Calculated properties

MgSe (P63/mmc) by r2SCAN+rVV10 -> bulk modulus 55 GPa; vs expt.: MgSe (Fm-3m): bulk modulus 62.8 GPa (powder, energy-dispersive X-ray diffraction under pressure)
Zr3B2CS2 (P3m1) by DFT-r2SCAN -> bulk modulus 65 GPa
Zr5Sn4 (P63/mcm) by DFT-r2SCAN -> bulk modulus 111 GPa
Y4Sb3O (C2/m) by DFT-r2SCAN -> bulk modulus 47 GPa